Calculated properties

formula	space group	system	method	average volume per atom [Å3/atom]	experiment
orthorhombic ZrRh	Cmcm	-	vdW-DF2	19.6	ZrRh (Pm-3m): volume 17.89 Å³/atom (diffraction)
trigonal CsMgSbBr6	P312	under 6 GPa	r²SCAN+D3(BJ)	30.2	-
orthorhombic AlBNP	Pmm2	-	HSE06	11.0	-
antiperovskite Ca3SnO	-	-	PBEsol	21.8	volume 22.59 Å³/atom (diffraction)
orthorhombic MgZn3Se3Te	Amm2	+3% (001) biaxial strain	PBEsol	25.2	-
Ta4AlW5	P4/mmm	+0.5% biaxial strain in the (001) plane	r²SCAN	16.6	-
Na6OTe2	P-3m1	-	PBEsol	23.0	-
rhombohedral Sn2Cd2SSe3	R3m	-	r²SCAN	24.4	-
rhombohedral Mg2Zn3S3Se2	R3m	-	r²SCAN+rVV10+SOC	21.8	-
orthorhombic BaSi6N8O	Imm2	-2.4% (001) biaxial strain	r²SCAN+rVV10+SOC	11.4	-
BaSrInRh3O8	R3m	-	HSE06	14.6	-
orthorhombic InGaSb2P4	Amm2	-	r²SCAN	21.7	-